Calculated properties

compound; space group; system; functional; remark; result; experiment
cubic perovskite BaZrO3; -; -; GLLB-SC; -; computed band-gap energy 6.12 eV; band gap = 5.1 eV (powder, UV-vis diffuse reflectance)
wurtzite Si0.5Ge0.5; -; -1.2% [11-20] uniaxial strain; PET-OMAD-S (machine-learned potential); without LO-TO splitting; highest phonon wavenumber at q = 0 (without LO–TO splitting) 403 cm-1; Si0.5Ge0.5 (diamond-type random alloy, Fd-3m): highest zone-centre phonon = 490 cm⁻¹ (film, 300 K, Raman scattering)
Cd1 O4 Sn1 Zn1; Pmma, #51; -; MACE-MPA-0 (machine-learned potential); -; volume 13.4 Å³ per atom; -
ordered Mg0.25Zn0.75Te; P63mc, #186; cell parameters taken from Zn3CdTe4; LDA; -; harmonic average of the effective mass of holes over crystal directions 0.265 m0; -
Cd1 O3 Sn1; R32, #155; -; PBE+D3; doubtful: it includes the strain energy of another functional's geometry; enthalpy of formation -1.36 eV per atom; -
monoclinic CsH2PO4; P21/m, #11; applied [001]–[010] shear of +1.12%; PBEsol; -; me* 0.47 m0; -
Si5 Sn1; P21/m, #11; -2% (001) biaxial strain; PBEsol; -; volume 21.6 Å³ per atom; -
Co2 Ni1 Si6; P-3m1, #164; applied [1-100]–[11-20] shear of +5.4%; PBEsol; -; computed band-gap energy 0.00 eV; -
ordered Na0.5Li0.5TaO3; R3, #146; -; MACE-MPA-0 (machine-learned potential); without LO-TO splitting; highest phonon wavenumber at q = 0 (without LO–TO splitting) 917 cm-1; -
BaPbZr2O6; Pmm2; -; GW (G₀W₀@PBEsol); -; computed smallest direct gap 4.681 eV; -
Al1 In1 O3; R32, #155; -; PBEsol; -; computed smallest direct gap 2.784 eV; -
C3 Ge3 Sn2; P3m1, #156; +2.4% [0001] uniaxial strain; rev-vdW-DF2; -; computed band-gap energy 0.00 eV; -
CsCl-type CsAu; -; -; r2SCAN; -; volume 39.2 Å³ per atom; volume = 38.60 Å³/atom (293 K, diffraction)
Al1 Hf4 N3; P63/mmc, #194; -; PBE; -; volume 13.7 Å³ per atom; -
K2HgO2; I4/mmm; -1% uniaxial strain along [110]; PBE+SOC; -; volume 21.0 Å³ per atom; unstrained K2HgO2 (I4/mmm): volume = 21.47 Å³/atom (diffraction)
BaCu2PAs; I4mm; -; LDA; -; volume 18.6 Å³ per atom; -
ordered CdS0.25Se0.25Te0.5; Pm, #6; (001) biaxial strain, ε∥ = +3%, ε⊥ = 0; PBEsol; -; "average distance from each atom to its closest neighbor 2.673 Å; smallest first-neighbour distance of tellurium 2.806 Å; maximum first-shell bond length around tellurium 2.892 Å"; -
PbZnI4; R-3m; -; LDA; -; enthalpy of formation -0.88 eV per atom; -
Y11Mn4In9; Cmmm; -; PBE; -; enthalpy of formation -0.31 eV per atom; -
BaMg2P2; P-3m1; -; PBE; -; ε(0) 16.3; -
ScCrH2; Pmmm; -; PBEsol; -; lowest zone-center optical phonon frequency (negative if imaginary) 166.2 cm-1; -
As2 Be2 Mg1; P-3m1, #164; -; PBEsol; without LO-TO splitting; highest phonon wavenumber at q = 0 (without LO–TO splitting) 480 cm-1; -
ordered ScIn0.5Al0.5O3; R3, #146; under 4 GPa; PBEsol; -; "lowest zone-center optical phonon frequency (negative if imaginary) 169.7 cm-1; one-third of the trace of the high-frequency dielectric tensor 4.463; orientationally averaged refractive index in the long-wavelength limit 2.113; optical anisotropy Δn (ne − no) -0.063"; -
sphalerite (ZnS); -; -; LDA; -; "Hill-averaged shear modulus GH 37.83 GPa; polycrystalline Young's modulus (Hill) 99.12 GPa; C11 117.7 GPa; C12 71.77 GPa; C44 52.84 GPa"; shear modulus = 31.5 GPa (sphalerite, 298 K, isotropic average), Young's modulus = 74 GPa (polycrystal, CVD, treated at high temperature and pressure), C11 = 102 GPa (sphalerite, single crystal, 298 K), C12 = 63 GPa (zincblende, 298 K), C44 = 46.1 GPa (at room temperature, on a single crystal)
Al1 Ta1; P4/mmm, #123; -; revPBE; -; volume 16.9 Å³ per atom; -
ordered SrHf0.5Ti0.5O3; I4/m, #87; +2.25% (001) biaxial strain; PBE; -; "unit-cell edge length a 5.797 Å; unit cell dimension c 8.017 Å; calculated density 6.135 g/cc; average distance from each atom to its closest neighbor 2.138 Å; smallest first-neighbour distance of titanium 1.948 Å; maximum first-shell bond length around titanium 2.024 Å"; -
Ge4S2SeTe; Pm; +2% biaxial strain in the (001) plane, other dimensions held; rev-vdW-DF2; -; "strain energy Es 4.941 meV atom⁻¹; direction-averaged in-plane stress σip (positive for tension) 1.679 GPa"; -
Ag1 Br2 I2 In1; P2/m, #10; -; MACE-MPA-0+D3(BJ) (machine-learned potential); without LO-TO splitting; highest phonon wavenumber at q = 0 (without LO–TO splitting) 186 cm-1; -
B6 Ni1 O12 Sr2; R-3, #148; -; PBE+U; -; net magnetization 0.10 Bohr magnetons per atom; -
Hf2 O6 Sn1; P-3m1, #164; under 7.5 GPa; PET-MAD-S 1.6+D3(BJ) (machine-learned potential); -; lowest zone-center optical phonon frequency (negative if imaginary) 91.71 cm-1; -
As1 Ca2 Cl1; P3m1, #156; -; LDA; without LO-TO splitting; highest phonon wavenumber at q = 0 (without LO–TO splitting) 264 cm-1; -
ZrTiGe2; Pmma; +2% biaxial strain in the (001) plane; PBEsol; -; "maximum first-shell bond length around titanium 3.006 Å; out-of-plane strain ε⊥ for the (001) orientation -3.296 %"; -